{"compound": "KAcTi2O6", "space_group": "#160", "method": "HSE06", "calculated direct gap E_g^dir [eV]": 3.44}
{"compound": "layered lithium cobalt oxide", "method": "HSE06", "calculated direct gap E_g^dir [eV]": 4.33}
{"compound": "BaPt", "space_group": "#225", "system": "no spin", "method": "r²SCAN+rVV10", "calculated direct gap E_g^dir [eV]": 0.39}
{"compound": "Ag2PdBr6", "space_group": "P-31c", "method": "HSE06", "calculated direct gap E_g^dir [eV]": 0.88}
{"compound": "rutile (titanium dioxide)", "method": "HSE06", "calculated direct gap E_g^dir [eV]": 3.39, "experiment": "smallest direct gap = 3.2 eV (rutile)"}
{"compound": "Cs2NaGaP2", "space_group": "Ibam", "method": "HSE06", "calculated direct gap E_g^dir [eV]": 2.20}
{"compound": "RbCrCl3", "space_group": "#63", "method": "r²SCANh", "calculated direct gap E_g^dir [eV]": 2.25, "density [g/cm^3]": 3.03}
{"compound": "ordered Mg0.5Hg0.5F2", "space_group": "#65", "method": "HSE06", "calculated direct gap E_g^dir [eV]": 4.43}
{"compound": "PdPt2Cl6", "space_group": "#14", "method": "HSE06", "calculated direct gap E_g^dir [eV]": 2.36}
{"compound": "CsCuCdTe2", "space_group": "#119", "method": "HSE06", "calculated direct gap E_g^dir [eV]": 2.06}
{"compound": "NiIBr", "space_group": "#186", "method": "HSE06", "calculated direct gap E_g^dir [eV]": 2.68}
{"compound": "Li2Mg(CO3)2", "space_group": "#148", "method": "HSE06", "calculated direct gap E_g^dir [eV]": 7.33}
{"compound": "NaCaRe3O12", "space_group": "#176", "method": "HSE06", "calculated direct gap E_g^dir [eV]": 5.88, "calculated band-gap energy (incl. SOC) [eV]": 5.83, "density [g/cm^3]": 4.76, "formation energy ΔE_cp relative to the most competing phases [meV atom⁻¹]": -1}
{"compound": "Na3LaSb2", "space_group": "#38", "method": "r²SCAN+rVV10", "calculated direct gap E_g^dir [eV]": 1.04}
{"compound": "vacancy-ordered double perovskite cesium zirconium bromide", "method": "HSE06", "calculated direct gap E_g^dir [eV]": 3.86, "experiment": "Cs2ZrBr6 (Fm-3m): optical gap = 3.76 eV (nanostructure, UV-visible absorption onset)"}
{"compound": "LuAgF4", "space_group": "P-6", "method": "HSE06", "calculated direct gap E_g^dir [eV]": 4.52, "density [g/cm^3]": 7.81, "formation energy ΔE_cp relative to the most competing phases [meV atom⁻¹]": 17}